Calculated properties

Heusler InNi2Mg by RPA@r²SCAN → ΔEf -0.2 eV/atom
AlGaO3 in R3m, no. 160, external pressure of 2 GPa by PBEsol+D3 → calculated electronic band gap 2.5 eV; vs lab value: AlGaO3 (alloy, R-3c): band gap 6.45 eV (film, XPS energy-loss onset)